DFT results

Within r2SCAN+rVV10, As7Cl3 in P-3, trigonal is found to have a density of 3.90 g/cm³ and an energy above competing phases of 20 meV/atom.
Within r2SCAN, the (210) SC16 GaAs surface is found to have a surface energy of 0.66 J/m2. In the lab, GaAs (F-43m) shows a surface energy of 0.76 J/m² ((110) face, fracture surface energy).
Within r2SCAN, HfZnAlGe in Pmmm is found to have a density of 8.60 g/cm³, a cohesive energy of 4.11 eV/atom and a states at Fermi level of 0.359 per eV per atom.
Within r2SCAN+rVV10, the (11-2) Sn2OI2 surface in C2/m, monoclinic is found to have a semilocal electron affinity of 3.48 eV and a semilocal ionisation energy of 4.89 eV.
MgBe4Se2S3 in P3m1, trigonal was studied in r2SCAN+rVV10, where its density equals 3.17 g/cm³, its energy above competing phases equals 103 meV/atom and its cohesive energy equals 4.32 eV/atom.
H in an interstitial position (H_i) in HgBe4Te5 in I-4, tetragonal was studied in the study of a defect (r2SCAN+rVV10, against HSE06's band edges), where its defect's formation energy in mid-gap, under the growth that favours it equals 1.78 eV.
Within rev-vdW-DF2, 1T-NbSe2 in P-3m1, trigonal is found to have a volume of 21.6 Å³/atom. In the lab, NbSe2 (P-6m2) shows a volume of 22.24 Å³/atom (diffraction).
Hg2(S2)(SO4) in P2_1/m, monoclinic was studied in HSE06, where its calculated least direct gap equals 3.54 eV.